Computed values

According to SevenNet-0 (machine-learned potential), ordered Sn0.375Ge0.625 [R3] has an energy of formation of 0.1 eV per atom.
At the PBE+D3 level, orthorhombic Ag3Sn (remark: doubtful: it includes the strain energy of another functional's geometry) shows an energy of formation of 0.0 eV per atom. As measured, it has a formation enthalpy of -0.04862 eV/atom (298.15 K, solid-state EMF at 327-427 K).
At the DFT-PBEsol level, hafnium zirconium titanium oxide (HfZr2TiO8) [I-4] shows an energy of formation of -3.5 eV per atom.
According to DFT-PBEsol, Ba2CaPbTi4O12 [I4mm] has an energy of formation of -3.0 eV per atom.
At the DFT-PBEsol level, ruthenium aluminum nitride (RuAl2N3) [Pmmn] shows an energy of formation of -0.7 eV per atom.
According to DFT-r2SCAN, ordered Cd0.5Mg0.5Se [Pmc2_1] (remark: doubtful: it includes the strain energy of another functional's geometry) has an energy of formation of -1.1 eV per atom.
At the revPBE level, the Mg-Cu compound MgCu3 [R-3m] (remark: doubtful: it includes the strain energy of another functional's geometry) shows an energy of formation of 0.1 eV per atom.
At the MACE-MPA-0 (machine-learned potential) level, 4Hb-TaSe2 [P63/mmc] (remark: doubtful: it includes the strain energy of another functional's geometry) shows an energy of formation of -0.8 eV per atom.
At the PET-OMAD-S (machine-learned potential) level, Ta3NbV2N6 [P3] shows an energy of formation of -1.3 eV per atom.
At the DFT-PBE level, Al1 Ga1 In3 N8 Y3 [Cm] shows an energy of formation of -0.8 eV per atom.
According to DFT-r2SCAN, η2-AlCu [C2/m] has an energy of formation of -0.2 eV per atom. Experiment gives AlCu (C2/m) a formation enthalpy of -9.8 kcal/mol (298 K).
According to DFT-PBE, Ag3Cu2Cl5 [C2/m] has an energy of formation of -0.5 eV per atom.
According to RPBE, Hf4ZrSc3Si4Ge4 [Cm] (remark: doubtful: it includes the strain energy of another functional's geometry) has an energy of formation of -0.7 eV per atom.
At the DFT-r2SCAN level, Hf3ZrNb4N8 [P-6m2] shows an energy of formation of -1.6 eV per atom.
According to DFT-r2SCAN, magnesium tantalum oxide (MgTa2O6) [Amm2] has an energy of formation of -2.9 eV per atom.
At the SevenNet-l3i5+D3(BJ) (machine-learned potential) level, wurtzite CdS shows an energy of formation of -0.7 eV per atom. When it is measured, the formation enthalpy is -162 kJ/mol (α (hexagonal), 298 K).
At the DFT-r2SCAN level, Mg2SiO4 [Fd-3m] (remark: doubtful: it includes the strain energy of another functional's geometry) shows an energy of formation of -3.1 eV per atom. Experiment gives it a formation enthalpy of -2133.2 kJ/mol (γ (spinel), 298 K, assessed from calorimetry and phase equilibria).
At the DFT-r2SCAN level, magnesium zinc oxide (MgZn2O3) [Cmc2_1] (remark: doubtful: it includes the strain energy of another functional's geometry) shows an energy of formation of -2.1 eV per atom.
At the DFT (LDA) level, a free-standing 2D crystal of Sb1 Sc1 Se2 Te1 [R3m] (1 layer) (remark: doubtful: it includes the strain energy of another functional's geometry) shows an energy of formation of -0.8 eV per atom.
At the PBE+D3(BJ) level, a free-standing 2D crystal of Bi1 I6 Sb1 [P312] (1 layer) shows an energy of formation of -0.7 eV per atom.
According to DFT-PBEsol, As1 Fe1 Sb1 [Pmn2_1] has an energy of formation of -0.2 eV per atom.
According to DFT (LDA), hafnium niobium zirconium nitride (Hf2NbZr2N5) [C2/m] (remark: doubtful: it includes the strain energy of another functional's geometry) has an energy of formation of -2.0 eV per atom.
At the DFT-PBE level, aluminum nitride (AlN) [Fm-3m] shows an energy of formation of -1.2 eV per atom. As measured, AlN (P63mc) has a formation enthalpy of -76.5 kcal/mol (298 K).
According to AM05, Rh3Te4 [C2/m] (remark: doubtful: it includes the strain energy of another functional's geometry) has an energy of formation of -0.3 eV per atom.